First-principles data

Within mBJ, ordered In₀.₅Ga₀.₅As₀.₇₅Sb₀.₂₅ (space group Pm) ((001) biaxial strain, ε = +3%) is found to have a computed E_gap of 0.20 eV.

Within SCAN, FeAs (iron monoarsenide) (space group P6₃/mmc) (remark: not the ground state) is found to have a net magnetization of 0.92 μB per atom.

GaInO₃ (space group R32) (ε_[0001] = +1.5%, uniaxial) was studied in MACE-MPA-0+D3(BJ) (machine-learned potential), where its volume per atom equals 11.4 Å^3/atom. As measured, unstrained GaInO3 (P63/mmc) has a volume of 11.42 Å³/atom (diffraction).

Within PBEsol, TiCoNi₂Al₂ (space group P3m1) ((0001) biaxial strain, ε = +3%) is found to have a volume per atom of 12.6 Å^3/atom.

Within PET-MAD-S 1.6 (machine-learned potential), Hf₃Ge₂ (space group P4/mbm) (ε_[110] = +1.2%, uniaxial) is found to have a volume per atom of 18.7 Å^3/atom.

VSiC₂ (space group P6₃mc) was studied in LDA, where its density of states N(E) averaged over approximately EF ± 0.2 eV equals 0.541 states/eV per atom.

Within GLLB-SC, B₆N₅P (space group Cm) is found to have a harmonic average of the effective mass of holes over crystal directions of 0.349 m_e.

PtAg₂Ir₃ (space group P4mm) was studied in PBE (remark: doubtful: it includes the strain energy of another functional's geometry), where its formation energy equals 0.12 eV/atom.

Within PBE+D3(BJ), 1T-hafnium(IV) selenide (ε_[112̄0] = -0.8%, uniaxial) is found to have a volume per atom of 24.1 Å^3/atom.

TaRuIrCo (space group Pmmm) was studied in MACE-MPA-0 (machine-learned potential), where its lowest optical phonon frequency at Γ (imaginary shown as negative) equals 97.52 cm-1.

Within revPBE+D3(BJ), ordered Mg₀.₅Zn₀.₅O (space group P4/mmm) ((100) biaxial strain, ε = -2.25%) is found to have a volume per atom of 9.4 Å^3/atom.

Within r2SCAN+D3(BJ), CuSnO₂ (space group P4mm) (ε_[100] = -1%, uniaxial) is found to have a density of states N(E) averaged over approximately EF ± 0.2 eV of 0.363 states/eV per atom and a ⟨vF⟩ of 3.880 10⁵ m/s.

spinel CuRh₂S₄ was studied in rVV10, where its computed E_gap equals 0.00 eV. When it is measured, the band gap is 0 eV (a metal, no gap).

Al₃B₅As₈ (space group Pm) (P = 4 GPa) was studied in rev-vdW-DF2, where its density of states N(E) averaged over approximately EF ± 0.4 eV equals 0.191 states/eV per atom.

Sc₂LaAlO₆ (space group R3) was studied in SevenNet-0 (machine-learned potential), where its lowest optical phonon frequency at Γ (imaginary shown as negative) equals 107.3 cm-1.

Within PBEsol, WC-type tantalum(III) nitride ((0001) biaxial strain, ε = -1.5%) is found to have a volume per atom of 10.4 Å^3/atom. In experiments on unstrained TaN (P-6m2), the volume is 10.78 Å³/atom (diffraction).

Within PET-OMat-S (machine-learned potential), wurtzite InP (space group P63mc) (+6.75% shear strain between [11-20] and [1-100]) is found to have a strain-induced change in total energy of 11.51 meV atom⁻¹ and a τ_shear of 2.069 GPa.

TiTa (space group Cmmm) (ε_[100] = -2.4%, uniaxial) was studied in PBEsol+SOC, where its density of states N(E) averaged over approximately EF ± 0.2 eV equals 1.720 states/eV per atom and its ⟨vF⟩ equals 3.397 10⁵ m/s.

InGa5P6 (space group Cm) (-1.5% biaxial strain in the (001) plane) was studied in PBE, where its a-axis lattice constant equals 20.21 Å, its unit cell dimension b equals 3.887 Å, its c-axis lattice parameter equals 6.891 Å, its mass density equals 4.205 g/cc, its average distance from each atom to its closest neighbor equals 2.378 Å and its minimum distance from P to its nearest neighbors equals 2.339 Å.

MnTaNbO₆ (space group P4₂nm) (in the unit cell of MgTaNbO₆) was studied in SCAN, where its net magnetization equals 0.56 μB per atom.

YScIn₂N₄ (space group Fmmm) (ε_[010] = -1.5%, uniaxial) was studied in vdW-DF, where its volume per atom equals 13.6 Å^3/atom.

AlBN₂ (space group R3m) ((0001) biaxial strain, ε = +1%) was studied in PET-OMat-S (machine-learned potential), where its lowest optical phonon frequency at Γ (imaginary shown as negative) equals 308.2 cm-1.

Within PBE, Ba₂TiPbO₆ (space group P4/mmm) is found to have an elastic stiffness constant C44 of 75.53 GPa.

Within WC, VSe (vanadium(II) selenide) (space group Cmcm) is found to have a volume per atom of 17.3 Å^3/atom. When VSe (P63/mmc) is measured, the volume is 16.59 Å³/atom (diffraction).

Within rSCAN, B2NP (space group R3m) is found to have a CBM effective mass of 0.40 m_e.

TaReSe₃Te (space group P3m1) (P = 6 GPa) was studied in PBE+D3(BJ), where its net magnetization equals 0.00 μB per atom.

Co (cobalt metal) (space group I4/mmm) was studied in PET-OMat-S (machine-learned potential) (remark: doubtful: the cell is unstable against strain in DFT), where its elastic stiffness constant C11 equals 159.1 GPa, its elastic stiffness constant C12 equals 218.2 GPa, its elastic stiffness constant C13 equals 147.8 GPa, its elastic stiffness constant C33 equals 268.8 GPa and its elastic stiffness constant C44 equals 125.8 GPa.

Co₃Cu (space group I4/mmm) ((110) biaxial strain, ε = -0.8%) was studied in PBEsol, where its net magnetization equals 1.24 μB per atom.

Within PBEsol, Li2TaNbO6 (space group R-3) (+1.6% biaxial strain in the (0001) plane) is found to have a harmonic average of the effective mass of holes over crystal directions of 1.775 m_e, a strain-induced change in total energy of 3.675 meV atom⁻¹ and a half-trace of the in-plane stress tensor (compression negative) of 3.770 GPa.

Within PBEsol, ZrO₂ (zirconium oxide) (space group Pca2₁) (+1% biaxial strain in (001), no Poisson relaxation) (remark: doubtful) is found to have a CBM effective mass of 1.87 m_e.

Within MACE-MPA-0 (machine-learned potential), alpha-Ga2O3 (space group R-3c) (-1.6% biaxial strain in the (0001) plane) is found to have a volume per atom of 9.8 Å^3/atom. Experimentally, unstrained Ga2O3 (C2/m) has a volume of 10.44 Å³/atom (273 K, diffraction).

Within PBE+D3(BJ), BiVO₂Se₂ (space group P6̄m2) is found to have a spin polarization P close to the Fermi level of -25.70 % and a largest atomic spin magnetic moment of 0.379 Bohr magnetons.